Computed values

When SrPbTi$_{2}$O$_{6}$ (space group P4/mmm, no. 123) (biaxially strained by +0.5% in the (001) plane) is calculated with MACE-MPA-0 (machine-learned potential), the energy relative to the unstrained cell is 0.618 meV/atom and the mean in-plane stress, positive in tension is 1.579 GPa. When HfTa$_{2}$Si$_{6}$ (space group C222, no. 21) (biaxially strained by +0.8% in the (010) plane) is calculated with PBE, the density of states within about 0.2 eV of the Fermi level is 0.220 states/eV per atom, the energy relative to the unstrained cell is 2.553 meV/atom and the mean in-plane stress, positive in tension is 3.379 GPa. When LuAlO$_{3}$ (space group R32, no. 155) (using the ScAlO$_{3}$ cell parameters) is calculated with MACE-MPA-0 (machine-learned potential) (remark: without LO-TO splitting), the highest zone-center phonon frequency is 742 cm⁻¹. We ran PBE on Hg$_{3}$S$_{2}$Te (space group I$\bar{4}$m2, no. 119) (using the Cd$_{3}$S$_{2}$Te cell parameters) and found that its mean distance to the nearest neighbour is 2.633 Å and its mean distance from the Hg site to its 4 nearest neighbours is 2.669 Å. When ordered Ta$_{0.25}$Nb$_{0.75}$C (space group Cmmm, no. 65) (biaxially strained by +2% in the (001) plane) is calculated with PBE, the density of states within about 0.2 eV of the Fermi level is 0.367 states/eV per atom, the energy relative to the unstrained cell is 17.16 meV/atom and the mean in-plane stress, positive in tension is 11.85 GPa. When tetragonal ordered PbS₀.₂Se₀.₂Te₀.₆ (space group #107) is calculated with PBE, the formation energy is -0.44 eV per atom. When Ba3ZrPb2O9 (space group P4/mmm) is calculated with PBEsol (remark: doubtful), the density of states within about 0.4 eV of the Fermi level is 0.049 states/eV per atom. When pyrophanite (TiMnO3) (space group R-3) is calculated with PBEsol (remark: not the ground state), the largest spin moment on one atom is 4.297 μB. Experiment gives it an ordered moment of 4.55 μB (trigonal, for Mn, 4.2 K). When InBi (space group Pmmn, no. 59) (biaxially strained by -2% in the (001) plane) is calculated with PET-OMAD-S (machine-learned potential), the lowest optical phonon at the zone centre (negative if imaginary) is 16.39 cm⁻¹. When GaB$_{2}$N$_{2}$As (space group P3m1, no. 156) (using the GaB$_{2}$N$_{2}$P cell parameters) is calculated with LAK, the density of states within about 0.2 eV of the Fermi level is 0.021 states/eV per atom. When Nb$_{3}$V$_{2}$N$_{5}$ (space group Amm2, no. 38) is calculated with PBEsol, the density of states within about 0.2 eV of the Fermi level is 0.148 states/eV per atom. We ran PBE on MoIr (space group R-3m) and found that its density of states within about 0.2 eV of the Fermi level is 0.796 states/eV per atom and its mean Fermi velocity is 6.357 10⁵ m/s. We ran rev-vdW-DF2 on monoclinic ReMo₂TaS₈ (space group P2/m, no. 10) and found that its computed band gap is 0.00 eV. When HgZn3S3Te (space group Cm) (+1.5% uniaxial strain along [001]) is calculated with Stillinger-Weber (force field), the energy relative to the unstrained cell is 1.300 meV/atom and the uniaxial stress, positive in tension is 1.192 GPa. We ran r²SCAN on SrTiN$_{2}$ (space group P4/nmm, no. 129) (at 15 GPa) and found that its computed band gap is 1.03 eV. Experimentally, SrTiN2 (P4/nmm) at ambient pressure has a band gap of 1.63 eV (polycrystal, optical absorption edge). We ran WC on Na5LiS6 (space group Amm2) (+2.4% biaxial strain in the (010) plane) and found that its volume is 22.2 Å³ per atom.